Calculated properties

At the r2SCAN level, a (001) slab of tetragonal Cr5B3 (I4/mcm, tetragonal) (no spin) shows a surface energy σ of 3.61 J/m². According to r2SCAN, a (010) slab of orthorhombic ZrNi2Rh (Cmcm, orthorhombic) has a work function Φ of 4.89 eV. At the r2SCAN level, tetragonal Rb3TaO4 (I-42m, tetragonal) shows an ε_elec from r2SCAN of 2.56. According to r2SCAN, monoclinic CuGa5Se8 (C2, monoclinic) has an average volume per atom of 24.0 Å3/atom. According to r²SCAN+rVV10, a (101) slab of monoclinic Zn2Sn2As3P (C2, monoclinic) has a surface energy σ of 0.87 J/m². According to HSE06, tetragonal CdAs2 (P43212, tetragonal) has a formation enthalpy of -0.14 eV atom⁻¹. In experiments on CdAs2 (I4122), the formation enthalpy is -23.4 kJ/mol (by electromotive force measurements). According to r²SCAN+rVV10, averaged at 300 K, CaAs2O6 (P-31m) has a ⟨mh*⟩ of 5.65 mₑ. At the r2SCAN level, Ti3TcZn2 (P-3m1) shows a magnetic moment of 0.00 μ_B/atom. According to r2SCAN, a (100) slab of cubic ZrHg3 (Pm-3m, cubic) (remark: on (100), O next to Zr, H to Hg and Zr) has a kinetic barrier to dissociative adsorption of H2O gas with the r2SCAN meta-GGA of 0.11 eV and a r2SCAN TS energy for H2O dissociation relative to the gas-phase molecule and clean surface of 0.109 eV. At the r²SCAN+rVV10 level, monoclinic AuGa3(NO2)4(NO3)16 (C2, monoclinic) shows a density of 2.71 g/cc, an energy relative to competing phases of 4 meV/atom and an energy of cohesion of 3.76 eV atom⁻¹. At the r2SCAN level, Bi2Pt2O7 (Fd-3m) shows a magnetic moment of 0.00 μ_B/atom. At the r2SCAN level, the (411) surface of Fe4Pt5 (I4/mmm) shows a work function Φ of 4.81 eV. At the HSE06 level, cubic MgS (F-43m, cubic) shows a theoretical smallest direct band-gap energy Eg,dir of 4.52 eV, a density of 2.06 g/cc and an energy relative to competing phases of 22 meV/atom. Experiment gives MgS (Fm-3m) a density of 2.68 g/cm³ (pycnometry). According to r2SCAN, a (001) slab of tetragonal NaIrGe (P4/nmm, tetragonal) has a work function Φ of 2.31 eV. At the r²SCAN+rVV10 level, orthorhombic Nd4AsTe3 (Cmmm, orthorhombic) shows a modulus of rigidity of 34 GPa and a modulus of elasticity of 87 GPa. At the r2SCAN level, Cu8Sn3RuSe4S8 (Cm) shows an average volume per atom of 20.4 Å3/atom.